| compound | symmetry | case | functional | remark | result | experiment |
|---|---|---|---|---|---|---|
| δ-tungsten mononitride | P-6m2 | - | revPBE | doubtful: it includes the strain energy of another functional's geometry | total-energy difference E − E_P63mc 102.5 meV per atom | - |
| B8N6PAs | Pmm2 | at 4.5 GPa | PBE+D3(BJ) | - | lattice parameter along the a axis 2.679 Å; lattice constant b 12.07 Å; unit-cell edge length c 4.760 Å; density 2.982 g/cm^3; average nearest-neighbor distance 1.516 Å; minimum distance from N to its nearest neighbors 1.352 Å | - |
| zincite (zinc oxide) | - | +3.6% shear strain between [0001] and [11-20] | PBE | - | lowest optical phonon frequency at Γ (imaginary shown as negative) 90.81 cm-1 | - |
| PbGe9 | C2 | - | PBEsol | - | density 7.257 g/cm^3; average nearest-neighbor distance 2.660 Å; lattice parameter along the a axis 9.389 Å; lattice constant b 7.402 Å; unit-cell edge length c 5.675 Å; β (conventional cell) 92.81 degrees | - |
| AlInGe | P63/mmc | at 4 GPa | PBEsol | doubtful | D(E) averaged from about 0.2 eV below to about 0.2 eV above EF 0.426 states/eV per atom | - |
| GaScY2N4 | R3m | - | PBEsol | - | density 5.895 g/cm^3; average nearest-neighbor distance 2.286 Å; lattice parameter along the a axis 3.289 Å; unit-cell edge length c 31.44 Å; avg. NN distance at the Ga site (6 neighbors) 2.224 Å | - |
| Si4Ge2As3P3 | - | ultrathin sheet | PET-OMAD-S+D3(BJ) (machine-learned potential) | - | formation energy 0.1 eV atom⁻¹ | - |
| TiZrGe2 | Amm2 | -1.5% uniaxial strain along [100] | AM05 | - | D(E) averaged from about 0.2 eV below to about 0.2 eV above EF 0.457 states/eV per atom | - |
| MoWSe4 | Pmmn | -4.5% uniaxial strain along [001] | GFN1-xTB (tight binding) | without LO-TO splitting | highest-frequency Γ mode without LO–TO splitting 312 cm-1 | - |
| L12 TaIr3 | Pm-3m | - | vdW-DF-C09 | - | lowest optical phonon frequency at Γ (imaginary shown as negative) 129.7 cm-1 | - |
| AlInZn2O5 | P63/mmc | +2% biaxial strain in the (0001) plane | r²SCAN+rVV10 | - | E_strain 7.855 meV per atom; average in-plane stress (σxx + σyy)/2 (tensile > 0) 5.434 GPa | - |
| CuNaO | I4/mmm | +2% biaxial strain in the (001) plane, other dimensions held | PBEsol | - | hole eff. mass (directional harmonic avg.) 3.709 m_0; E_strain 4.328 meV per atom; average in-plane stress (σxx + σyy)/2 (tensile > 0) 2.420 GPa | - |
| Ba4KP3O | I4/mcm | - | revPBE+D3(BJ) | - | hole eff. mass (directional harmonic avg.) 0.850 m_0 | - |
| MnMgS2 | R3m | - | SevenNet-0 (machine-learned potential) | not the ground state | VRH shear modulus G 19.13 GPa; E_Hill 51.26 GPa; elastic stiffness constant C11 81.34 GPa; elastic stiffness constant C12 40.91 GPa; elastic stiffness constant C13 35.62 GPa; elastic stiffness constant C33 92.46 GPa | - |
| Hf2CaBaO6 | P4/mmm | - | MACE-MPA-0 (machine-learned potential) | - | lowest optical phonon frequency at Γ (imaginary shown as negative) -132.1 cm-1 | - |
| bismuth tungstate | Aea2 | - | LDA | - | formation energy -2.0 eV atom⁻¹ | Bi2WO6 (Pca21): formation enthalpy = -1441 kJ/mol (oxide-melt solution calorimetry) |
| W4Se7S | Cm | +2.25% shear strain between [001] and [010] | PET-OMat-S+D3(BJ) (machine-learned potential) | - | E_strain 2.356 meV per atom; shear stress τ 1.711 GPa | - |
| VTa2C3 | P-3m1 | - | LDA (VWN) | - | D(E) averaged from about 0.2 eV below to about 0.2 eV above EF 0.404 states/eV per atom | - |
| Ni3PdSi4 | Pm | -1.5% biaxial strain in the (001) plane | PBE | - | calculated electronic band gap 0.0 eV | - |
| BiTeCl | - | sheet, -1.6% uniaxial strain along a shortest lattice vector | SevenNet-0 (machine-learned potential) | - | E_strain 0.776 meV per atom; uniaxial stress (tension positive) -0.285 N/m | - |
| CoAg3 | P-6m2 | - | RPBE | - | net magnetization 0.5 Bohr magnetons per atom | - |
| PZT 50/50 | Amm2 | - | PBEsol+U | - | hole eff. mass (directional harmonic avg.) 0.553 m_0 | - |
| alpha-tin monosulfide | Pnma | +0.5% uniaxial strain along [001] | revPBE | - | CBM effective mass 0.19 m_0 | unstrained SnS (Pnma): electron mass = 0.45 m_e (density-of-states, approximate) |
| BiSbTe3 | P2/m | - | r²SCAN+rVV10 | - | calculated lowest direct band-gap energy E_dir 0.318 eV | - |
| Ni9Pt2Fe | P4/mmm | - | LDA (VWN) | - | D(E) averaged from about 0.4 eV below to about 0.4 eV above EF 1.308 states/eV per atom; spin polarisation in the vicinity of the Fermi level -46.66 %; largest atomic spin magnetic moment 2.774 μ_B | - |
| zinc-blende ZnS | F-43m | +0.8% uniaxial strain along [001] | PBE | - | hole eff. mass (directional harmonic avg.) 0.363 m_0; E_strain 0.188 meV per atom; σ (uniaxial, tension positive) 0.458 GPa | unstrained ZnS (zincblende, F-43m): hole mass = 0.59 m_e (300 K) |
| Sn2CuAu | P-3m1 | - | PBEsol | - | lattice parameter along the a axis 4.231 Å; unit-cell edge length c 5.234 Å; density 10.19 g/cm^3; average nearest-neighbor distance 2.668 Å; minimum distance from Cu to its nearest neighbors 2.617 Å; largest Cu–ligand distance in the first coordination shell 2.720 Å | a = 4.26, c = 5.269 Å (single crystal, X-ray diffraction) |
| Co2PdFe | I4/mmm | +2.4% biaxial strain in the (001) plane, other dimensions held | LDA | - | D(E) averaged from about 0.2 eV below to about 0.2 eV above EF 1.138 states/eV per atom; mean Fermi velocity ⟨vF⟩ 2.888 10⁵ m/s; spin polarisation in the vicinity of the Fermi level -72.41 %; largest atomic spin magnetic moment 2.723 μ_B | - |
| bcc silver | - | - | LDA | - | density 11.10 g/cm^3; average nearest-neighbor distance 2.758 Å; lattice parameter along the a axis 3.184 Å; closest interatomic contact involving silver 2.758 Å | Ag (Fm-3m): density = 10.49 g/cm³ (at STP) |
| Ni2PtFe | Pmma | +3% biaxial strain in the (100) plane, other dimensions held | PET-OMat-S (machine-learned potential) | - | E_strain 29.63 meV per atom; average in-plane stress (σxx + σyy)/2 (tensile > 0) 11.98 GPa | - |
| FeCoNi2B4 | Pm | - | PBE | - | formation energy -0.3 eV atom⁻¹ | - |
| aluminum antimonide | F-43m | -2.4% uniaxial strain along [110], other dimensions held | GW (G0W0 from PBE) | - | calculated lowest direct band-gap energy E_dir 2.375 eV | unstrained AlSb (F-43m): smallest direct gap = 2.22 eV (300 K, optical) |